Simulation summary

gallium arsenide (GaAs) / N12-SX / calculated energy band gap: 1.38 eV; vs experiment: band gap 1.4 eV (cubic, 298 K)
ordered Zr0.75Ti0.25Si (Cm, no. 8) / HSE / calculated energy band gap: 0.00 eV
ordered Ba0.5Sr0.5Mg2AuAg (Amm2, no. 38) / HSE / calculated energy band gap: 0.00 eV
scandium copper gallium oxide (ScCu2GaO4) (P-3m1, no. 164), at 12 GPa / GGA-PBEsol / calculated energy band gap: 1.37 eV
Sc-Ti-Mo compound ScTiMo4 (F-43m, no. 216) / HSE / calculated energy band gap: 0.00 eV
KIO3 (Pmn21, no. 31) / GGA-PBEsol / calculated energy band gap: 2.00 eV; vs experiment: KIO3 (P1): optical gap 4.02 eV (single crystal, 298 K, optical absorption edge)
TaNi5 (Cmmm) / HISS / calculated energy band gap: 0.00 eV
Ba-Mg compound Ba5Mg (P-62m, no. 189) / mBEEF / calculated energy band gap: 0.00 eV
tetragonal BiOI (P4/nmm) / DD-r2SCANH / calculated energy band gap: 2.59 eV; vs experiment: band gap 1.74 eV (matlockite, indirect)
ordered Ga0.2Al0.8P0.4As0.6 (I-4m2, no. 119), +1.5% [110] uniaxial strain / HSE / calculated energy band gap: 2.09 eV
ordered Mg0.4Cd0.4Zn0.2Te (R3m, no. 160), +3.38% shear deformation between [0001] and [1-100] / HSE / calculated energy band gap: 2.02 eV
chalcopyrite AgGaSe2 / HSE / calculated energy band gap: 1.42 eV; vs experiment: band gap 1.83 eV (chalcopyrite, 300 K)
rock-salt MgSe (Fm-3m, no. 225) / TASK / calculated energy band gap: 3.96 eV; vs experiment: MgSe (zinc blende, F-43m): band gap 4.05 eV (300 K)
Ag-Ir compound AgIr7 (P4/mmm, no. 123) / HSE12 / calculated energy band gap: 0.00 eV
ordered La3Sn0.5Si0.5C (Fm-3m, no. 225) / LAK / calculated energy band gap: 0.00 eV
TiSiC2 (R3m, no. 160) / HSEsol / calculated energy band gap: 2.06 eV
Mg3Zn3Y4Mn2 (I4/mmm) / GGA-PBEsol / calculated energy band gap: 0.00 eV
Ni-Rh-Al compound NiRh4Al5 (P4/m, no. 83) / HSE / calculated energy band gap: 0.00 eV
tin zinc selenide (SnZn4Se5) (Imm2, no. 44), biaxially strained by +0.5% in the (001) plane / GGA-PBEsol / calculated energy band gap: 0.75 eV
Be4CdSSe4 (Imm2, no. 44) / vdW-DF2 / calculated energy band gap: 2.54 eV
V-Rh-Sn compound VRhSn (F-43m, no. 216) / HSE / calculated energy band gap: 1.34 eV
4H-SnS2 (P63mc, no. 186) / DD-r2SCANH / calculated energy band gap: 2.36 eV; vs experiment: band gap 2.22 eV (4-layer polytype, optical absorption)
ordered Ba2Mg1.5Zn0.5Al (Cm, no. 8) / HSE / calculated energy band gap: 0.00 eV
tungsten ruthenium silicide (WRu5Si4) (P4/mmm, no. 123) / PBEsol+SOC / calculated energy band gap: 0.00 eV
ordered PbSnSe0.5Te1.5 (R3m, no. 160), biaxially strained by +1% in the (0001) plane / HSE (remark: doubtful: the cells may differ in a second way, such as a distortion that only some of them made, so their differences needn't come from the stated change) / calculated energy band gap: 0.53 eV
CsTaF3 (Pm-3m) / HSE (remark: doubtful: a missing or small moment may come from starting with too little spin, or none) / calculated energy band gap: 0.00 eV
zirconium niobium tungsten carbide (ZrNbW2C2) (Pm, no. 6) / HSE / calculated energy band gap: 0.00 eV
PtAuZn (I4mm) / HISS / calculated energy band gap: 0.00 eV
Ca-Al-Cd compound Ca3Al4Cd2 (P-62m, no. 189) / HISS / calculated energy band gap: 0.00 eV
IrSb (P63/mmc) / HSE03 / calculated energy band gap: 0.00 eV
MgIn2Te4 (P-42m) / LDA / calculated energy band gap: 0.70 eV
Al4GeAs2Se (I-42m) / HSE / calculated energy band gap: 1.85 eV